When a (110) film of PtIrGe$_4$ (~8 Å thick, outermost Ir replaced by Co) is calculated with DFT-r2SCAN, the work function is 4.84 eV.
We ran PBEsol+U on a $\mathrm{Cr_{Bi}}$ center in tetragonal Bi$_2$MgO$_6$ (P4$_2$/mnm) (on 1 of 8 sublattice sites) and found that its net spin magnetic moment per cell is 0.957 Bohr magnetons and its largest atomic spin magnetic moment is 1.246 Bohr magnetons.
We ran N12 on an orthorhombic NiSrGe$_2$(001) slab (Cmcm) (6.3 Å thin film) (remark: doubtful: it includes the strain energy of another functional's geometry) and found that its surface formation energy is 1.01 J m⁻².
When a $\mathrm{Ti_{Al}}$ center (site 1 of 2) in D022 Al$_3$Ta (3.7% Ti-doped) is calculated with DFT-r2SCAN, the a is 3.855 angstrom, the length of lattice vector c is 8.472 angstrom, the mean distance between the dopant and its 12 nearest neighbours is 2.827 angstrom and the relative change in volume per atom is 0.619 %.
When a neutral $\mathrm{Hf_{Zr}}$ center in monoclinic TiZr$_2$HfO$_8$ (C2/m) (36-atom host supercell) is calculated with DD-r2SCANH+SOC, the computed largest gap near E$_F$ is 4.731 eV and the computed highest occupied to lowest unoccupied eigenvalue gap is 4.731 eV.
When a sheet of SnGeS2Se2 (P21/m) (4 layers) is calculated with HISS (remark: doubtful), the electron effective mass m* is 0.32 m_e.
We ran DFT-r2SCAN on a $\mathrm{Ti_{Ga}}$ center in chalcopyrite GaAgS$_2$ (I$\bar{4}$2d) (on 1 of 8 sublattice sites) and found that its net spin magnetic moment per cell is 0.998 Bohr magnetons and its largest atomic spin magnetic moment is 0.824 Bohr magnetons.
We ran MACE-MPA-0 (machine-learned potential) on triclinic As$_9$Se$_2$S$_4$ (P$\bar{1}$) (remark: doubtful: it includes the strain energy of another functional's geometry) and found that its heat of formation is -0.01 eV atom⁻¹.
We ran DFT-HSE06 on BaZnSi (P63/mmc) and found that its average DOS within approximately ±0.4 eV of the Fermi level is 0.174 states/eV per atom.
When orthorhombic PdBa$_2$Te (Imma) is calculated with DFT-HSE06, the heat of formation is -1.25 eV atom⁻¹.
We ran OFR2 on Cd substituting for Nb in monoclinic AlNbO4 (C2/m) (25% Cd) and found that its net spin magnetic moment per cell is 3 Bohr magnetons and its largest atomic spin magnetic moment is 0.930 Bohr magnetons.
We ran DFT-r2SCAN on a neutral $\mathrm{V_{Ra}}$ center in tetragonal Bi$_2$Mn$_2$Ra (I4/mmm) (pure-element reservoirs, 25-atom supercell) (remark: doubtful: it includes the strain energy of another functional's geometry) and found that its formation energy E$_f$ is 3.05 eV.
When a tetragonal NiPt$_2$(001) slab (I4/mmm) (11.0 Å thin film) is calculated with DFT-r2SCAN, the net magnetic moment μ is 0.61 μB per atom.
When the (0001) surface of VRh3 (P63/mmc) (12.8 Å film) is calculated with DFT-PBEsol, the average DOS within approximately ±0.2 eV of the Fermi level is 1.030 states/eV per atom.
We ran r2SCAN+rVV10 on WZrSe3Te (P-3m1) and found that its a is 3.560 angstrom and its length of lattice vector c is 26.67 angstrom.
When a $\mathrm{Sb_{S}}$ center (site 1 of 2) in orthorhombic CuYS$_2$ (P2$_1$2$_1$2$_1$) (on 1 of 16 sublattice sites) is calculated with DFT-HSE06 (remark: doubtful: it includes the strain energy of another functional's geometry), the substitutional energy is 3.64 eV.
When orthorhombic Fe$_2$YAsP (Fmm2) is calculated with DFT-r2SCAN, the V/N is 14.6 Å³/atom.
When orthorhombic NiCo$_2$Rb$_2$S$_4$ (Fmmm) is calculated with vdW-DF2 (remark: doubtful: the gap is so narrow that the bands may be inverted), the hole conductivity effective mass (directional harmonic mean) is 5.628 m_e.
We ran DFT-PBEsol on a neutral O interstitial in Ca3YAu4 (Im-3m) (32-atom cell, from the pure elements) and found that its formation energy E$_f$ is -3.28 eV.
We ran DFT-HSE06 on a tetragonal Al$_2$BaGe$_2$(100) slab (I4/mmm) (8.5 Å thin film) (remark: doubtful) and found that its average DOS within approximately ±0.2 eV of the Fermi level is 0.335 states/eV per atom.
When a rhombohedral La$_2$SrP(11$\bar{2}$0) slab (R3m) (4.1 Å thin film) is calculated with HISS, the average DOS within approximately ±0.2 eV of the Fermi level is 1.067 states/eV per atom.
Measurements on PdAsS (P213) find a = 5.949 Å. We ran DFT-r2SCAN on cubic PdAsS (P2$_1$3) and found that its a is 5.992 angstrom, its calculated density is 6.588 g cm⁻³, its mean distance to the closest neighbouring atom is 2.345 angstrom and its minimum interatomic distance is 2.265 angstrom.
When a rhombohedral ordered Sn$_{0.25}$Ge$_{0.75}$(11$\bar{2}$0) slab (R$\bar{3}$) (5.2 Å thin film) is calculated with r2SCAN+SOC, the work function is 4.69 eV.
When a neutral $\mathrm{V_{Zn}}$ center (site 1 of 3) in triclinic Zn$_3$Cd$_3$S$_5$Se (P1) (24-atom host supercell) is calculated with PBE0 (remark: doubtful: the moment doesn't fit the electron count, so bands are partly filled on this k-mesh), the computed largest gap near E$_F$ is 1.654 eV, the computed highest occupied to lowest unoccupied eigenvalue gap is 0.000 eV, the net spin magnetic moment per cell is 1 Bohr magnetons and the largest atomic spin magnetic moment is 0.272 Bohr magnetons.